DFT (PBE) run on orthorhombic ordered Ba0.5Sr0.5RuO3 (Amm2), +0.5% uniaxial strain along [100] (remark: doubtful) finished: total magnetic moment per atom = 0.09 Bohr magnetons per atom
TPSS run on rhombohedral CrMn3O6 (R3) finished: total magnetic moment per atom = 0.30 Bohr magnetons per atom
DFT (PBE) run on VSe2, free-standing 2D crystal, +1% uniaxial strain along a shortest lattice vector (remark: not the ground state; doubtful) finished: total magnetic moment per atom = 0.21 Bohr magnetons per atom
DFT (PBEsol) run on MnCrTi2O6 (R3) finished: total magnetic moment per atom = 0.70 Bohr magnetons per atom
PBE+U run on monoclinic CsMnSn3O8 (Pc) finished: total magnetic moment per atom = 0.31 Bohr magnetons per atom
HSEsol run on CrOBr, sheet, +3% biaxial strain in its plane finished: total magnetic moment per atom = 1.00 Bohr magnetons per atom
DFT (r2SCAN) run on hexagonal Co3Ge2 (P-6m2) finished: total magnetic moment per atom = 0.61 Bohr magnetons per atom
DFT-LDA run on orthorhombic FePtPdNi (Pmmm), -0.75% biaxial strain in the (010) plane finished: total magnetic moment per atom = 1.14 Bohr magnetons per atom
DFT (PBE) run on hexagonal NiCoIn (P63/mmc) finished: total magnetic moment per atom = 0.31 Bohr magnetons per atom
DFT (PBE) run on tetragonal Mn2Au (I4/mmm) (remark: not the ground state) finished: total magnetic moment per atom = 2.33 Bohr magnetons per atom
DFT (PBE) run on tetragonal MnFe3Pt4 (I4/mmm), on the lattice of MnFe3Ni4 finished: total magnetic moment per atom = 1.30 Bohr magnetons per atom
RPBE run on tetragonal BiCo6InN2 (P4/mmm) finished: total magnetic moment per atom = 0.56 Bohr magnetons per atom
DFT (PBEsol) run on CaCu5-type LaCo5 (P6/mmm), +1% uniaxial strain along [1-100], other dimensions held finished: total magnetic moment per atom = 1.14 Bohr magnetons per atom; vs experiment: unstrained LaCo5 (CaCu5 type, P6/mmm): saturation moment per atom = 1.18 μB (4.2 K)
PBE+U run on orthorhombic Sb2MnO5 (Cmc21) finished: total magnetic moment per atom = 0.00 Bohr magnetons per atom
DFT (PBE) run on fct CoPt finished: total magnetic moment per atom = 1.15 Bohr magnetons per atom; vs experiment: net moment = 1.2 μB/atom
DFT (PBEsol) run on tetragonal RuFeGa2 (P4/mmm), at 6 GPa (remark: doubtful) finished: total magnetic moment per atom = 0.26 Bohr magnetons per atom
DFT (PBEsol) run on tetragonal Fe2Pt3Ni3 (P4mm), +2% uniaxial strain along [001], other dimensions held finished: total magnetic moment per atom = 1.17 Bohr magnetons per atom
WC run on rhombohedral Fe2CoNi (R3m) finished: total magnetic moment per atom = 1.83 Bohr magnetons per atom
PBE+D3(BJ) run on orthorhombic NiCdO4 (Amm2), at 5 GPa finished: total magnetic moment per atom = 0.04 Bohr magnetons per atom
DFT (PBEsol) run on SbFeSe3 (R3), -1.6% uniaxial strain along [11-20] finished: total magnetic moment per atom = 0.00 Bohr magnetons per atom
DFT (r2SCAN) run on rhombohedral Ni2VTeO6 (R3) finished: total magnetic moment per atom = 0.11 Bohr magnetons per atom
DFT (PBE) run on NiAs-type CrSb (P63/mmc), -1% uniaxial strain along [11-20] finished: total magnetic moment per atom = 1.42 Bohr magnetons per atom
RPBE run on orthorhombic WCrO4 (Cmmm), +1.5% uniaxial strain along [001], other dimensions held finished: total magnetic moment per atom = 0.00 Bohr magnetons per atom
DFT (r2SCAN) run on orthorhombic SrMn3O7 (Pmmn) finished: total magnetic moment per atom = 0.00 Bohr magnetons per atom